Simulation summary

When monoclinic IrSc$_3$O$_7$ (Pm, #6) is calculated with r2SCAN meta-GGA, the computed band-gap energy is 0.58 eV.

We ran r2SCAN meta-GGA on Hf4C3O (Cmmm) and found that its computed band-gap energy is 0.00 eV.

We ran r2SCAN meta-GGA on Zn2GaPN4 (Pmn21) and found that its computed band-gap energy is 2.62 eV.

When LaFeTeO6 (P-31c) is calculated with HSE06 hybrid DFT, the computed band-gap energy is 3.79 eV.

We ran DD-RSH-CAM with spin-orbit coupling on MgZn2Te3 (Cc) and found that its computed band-gap energy is 2.84 eV.

When Ba7SrW8N24 (P1) is calculated with HSE06 hybrid DFT, the computed band-gap energy is 2.34 eV.

When monoclinic Ta$_2$Zn$_3$O$_8$ (C2/c, #15) is calculated with DD-r2SCANH with spin-orbit coupling, the computed band-gap energy is 6.43 eV. As measured, it has a band gap of 4.5 eV (powder, UV-Vis diffuse reflectance).

We ran PBE0 on Ca7MgF16 (F-43m) (no spin) and found that its computed band-gap energy is 10.02 eV.

When T′-La2PdO4 (I4/mmm) (no spin) is calculated with r2SCAN meta-GGA, the computed band-gap energy is 0.00 eV.

When monoclinic Sn$_3$Ca$_2$O$_8$ (C2/m, #12) is calculated with r2SCAN meta-GGA, the computed band-gap energy is 3.28 eV.

When Rb2MoS4 (Pnma) is calculated with HSE06 hybrid DFT, the computed band-gap energy is 2.36 eV.

When tetragonal In$_2$CdGeN$_4$ (I$\bar{4}$2m, #121) is calculated with HSE06 hybrid DFT, the computed band-gap energy is 1.14 eV.

When Bi2GeSe4 (R3m) is calculated with HSE06 hybrid DFT, the computed band-gap energy is 0.43 eV.

When orthorhombic BeGeN$_2$ (C222, #21) is calculated with an optimally tuned hybrid with spin-orbit coupling, the computed band-gap energy is 4.97 eV. Experiment gives BeGeN2 (Pmc21) a band gap of 4.9 eV (powder, diffuse reflectance).

When tetragonal AlIn$_2$P$_3$ (I$\bar{4}$m2, #119) (start: r²SCAN) is calculated with GW (G₀W₀@r2SCAN), the computed band-gap energy is 2.23 eV.

When triclinic strontium metagermanate (P$\bar{1}$, #2) is calculated with HSE06 hybrid DFT, the computed band-gap energy is 5.25 eV. As measured, SrGeO3 (cubic perovskite, Pm-3m) has a band gap of 2.7 eV.

When hexagonal SnHf$_4$C$_3$ (P6$_3$/mmc, #194) is calculated with DFT (PBEsol), the computed band-gap energy is 0.00 eV.

We ran HSE06+D3 on tetragonal ZnAg$_2$GeTe$_4$ (I$\bar{4}$, #82) and found that its computed band-gap energy is 1.05 eV.

We ran r2SCAN meta-GGA on Ti4CrBi2 (I4/mcm) and found that its computed band-gap energy is 0.00 eV.

When tetragonal Sc$_2$Ba$_3$O$_7$ (I4/mmm, #139) is calculated with HSE06 hybrid DFT, the computed band-gap energy is 0.00 eV.

When Sr8Cu4Mn6O15S4 (C2/m) is calculated with r2SCAN+rVV10, the computed band-gap energy is 0.00 eV.

When rhombohedral Ga$_7$Te$_{10}$ (R32, #155) is calculated with r2SCAN meta-GGA, the computed band-gap energy is 1.18 eV.

When tetragonal WSnCu$_6$S$_8$ (P$\bar{4}$m2, #115) is calculated with HSE06 hybrid DFT, the computed band-gap energy is 0.58 eV.

When Ca2ZnGe2O7 (P-421m) is calculated with HSE06 hybrid DFT, the computed band-gap energy is 4.92 eV.